Calculated properties

We ran HSE06 on Fe2Cr(PO4)3 [R-3c] and found that its calculated bandgap is 4.0 eV.
When IrLaF₆ [P3̄1c, No. 163] is calculated with HSE06, the calculated bandgap is 4.6 eV.
We ran r2SCAN on AlRuCrZr [F4̄3m, No. 216] and found that its calculated bandgap is 0.3 eV.
When Bi₂PdBa₃ [Pnma, No. 62] is calculated with r2SCAN+rVV10, the calculated bandgap is 0.4 eV.
When AgTl₂BrCl₃ [Amm2, No. 38] is calculated with HSE06, the calculated bandgap is 0.9 eV.
When Ce₂BaSe₃ [P3̄m1, No. 164] is calculated with HSE06, the calculated bandgap is 0.0 eV.
We ran r2SCAN+U on Fe₂EuBaO₅ [P4/mmm, No. 123] and found that its calculated bandgap is 0.0 eV.
When KTaP₂O₈ [P3̄, No. 147] is calculated with HSE06, the calculated bandgap is 5.4 eV.
We ran r2SCAN on Pd₁₃Mg₃ [Amm2, No. 38] and found that its calculated bandgap is 0.0 eV.
We ran HSE06 on BaIr2Ge2 [Fddd] and found that its calculated bandgap is 0.0 eV.
We ran HSE06 on RbSc3F10 [Pmma] and found that its calculated bandgap is 8.2 eV.
We ran HSE06 on KSc(CO3)2 [R-3] and found that its calculated bandgap is 5.8 eV.
We ran HSE06 on sodium tetrachlorocobaltate(II) [Pnma, No. 62] and found that its calculated bandgap is 4.7 eV.
When PbCa₂TeO₆ [R3, No. 146] is calculated with r2SCAN, the calculated bandgap is 3.1 eV.
We ran HSE06 on Cu₂CaSiSe₄ [I4̄2m, No. 121] and found that its calculated bandgap is 2.3 eV.
We ran HSE06 on lithium tellurite [C2/c, No. 15] and found that its calculated bandgap is 4.8 eV.
We ran HSE06 on SrTl₂Br₄ [C2/m, No. 12] and found that its calculated bandgap is 4.0 eV.
When Li3MnPu2Se6 [C2/m] is calculated with HSE06, the calculated bandgap is 0.0 eV.
When CaGeSe₂ [Pmc2₁, No. 26] is calculated with r2SCAN, the calculated bandgap is 0.8 eV.
We ran r2SCAN on Ca₂Ba [C2/m, No. 12] and found that its calculated bandgap is 0.0 eV.
When TiUK₂Te₄ [P2/m, No. 10] is calculated with r2SCAN+rVV10, the calculated bandgap is 0.1 eV.
We ran HSE06 on ZnGdCsTe₃ [Cmcm, No. 63] and found that its calculated bandgap is 2.1 eV. Measurements on it find an optical gap of 2.13 eV (at an unstated temperature, by optical absorption, on a single crystal).
We ran GW (G0W0@r2SCAN) on MgAg₂F₄ [Cmmm, No. 65] and found that its calculated bandgap is 4.1 eV.
When CsHIF [Cm, No. 8] is calculated with HSE06, the calculated bandgap is 5.3 eV.
When Pa₂YS₃ [I4/mmm, No. 139] is calculated with HSE06, the calculated bandgap is 0.0 eV.
When Au₃CuMg [C2/c, No. 15] is calculated with HSE06, the calculated bandgap is 0.0 eV.
When ordered Ba₀.₅Sr₁.₅PBr [Cm, No. 8] is calculated with HSE06, the calculated bandgap is 2.1 eV.
We ran r2SCAN on Sn₃Au₃Ag [R3̄, No. 148] and found that its calculated bandgap is 0.0 eV.
We ran HSE06 on Ta₂AgBa₃O₉ [C2/m, No. 12] and found that its calculated bandgap is 1.9 eV.
When Bi₃SeBr₇ [P3m1, No. 156] is calculated with HSE06, the calculated bandgap is 2.9 eV.
When NiCsBr₄ [C2/m, No. 12] is calculated with HSE06, the calculated bandgap is 0.0 eV.
We ran r2SCAN+rVV10 on ZrNaRbS₃ [C2/c, No. 15] and found that its calculated bandgap is 2.3 eV.